When Zr₃S (zirconium sulfide) in R-3c is calculated with r²SCAN, the formation enthalpy is -0.86 eV/atom.
When MoSSe in P6₃mc (+2.25% (0001) biaxial strain) is calculated with PET-MAD-S 1.6+D3(BJ) (machine-learned potential), the strain energy is 12.60 meV atom⁻¹ and the mean in-plane stress σ∥ (positive = tensile) is 4.443 GPa.
When AgFeRhF6 in P42nm is calculated with PBE+U, the cell length a is 5.033 Å and the unit-cell parameter c is 10.04 Å.
We ran GLLB-SC on CuP₂SbSe₆ in P-31c (under biaxial strain of +1.6% in the (11-20) plane, other dimensions fixed) and found that its theoretical lowest direct bandgap is 1.726 eV.
Measurements on CdTe (P63mc) find a band gap of 1.47 eV (film, UV-Vis absorption). When wurtzite CdTe is calculated with WC, the theoretical VBM–CBM gap is 0.49 eV.
We ran PBE on WMoN₂ (tungsten molybdenum nitride) in P-3m1 (under biaxial strain of +2.4% in the (0001) plane, other dimensions fixed) and found that its average nearest-neighbor distance is 2.213 Å, its distance from molybdenum to the closest atom in its first coordination shell is 2.228 Å and its maximum distance from Mo to its first-shell neighbors is 2.228 Å.
When TiTaNbC3 in P3m1 is calculated with r²SCAN, the density of states N(E) averaged over approximately EF ± 0.2 eV is 0.313 states/eV per atom.
When Zn3Ga in Immm (-1% biaxial strain in the (001) plane) is calculated with PBE, the volume per atom is 16.4 Å3/atom.